Computed values

We ran HSEsol on K2TeCl6 [P21/c] and found that its computed electronic band gap is 3.61 eV. When B1 BeO is calculated with DD-r2SCANH, the computed electronic band gap is 12.17 eV. Measurements on BeO (wurtzite, P63mc) find a band gap of 10.6 eV. We ran r2SCAN+D4 on Y2H5Cl [R3m] and found that its computed electronic band gap is 1.17 eV. When CNSeCl [Pnma] is calculated with r2SCAN+D4, the computed electronic band gap is 2.07 eV.